How well do first-principles methods describe C4H4Cl2HgN2O (P21/c)?

Volume
- expt.: 13.60 Å³/atom (295 K, diffraction)
- calculated, PET-OMat-S+D3(BJ) (machine-learned potential): 13.48 Å³/atom
- calculated, rVV10: 13.19 Å³/atom
- calculated, r2SCAN+D3(BJ): 13.08 Å³/atom
- calculated, HSE06+D3: 13.76 Å³/atom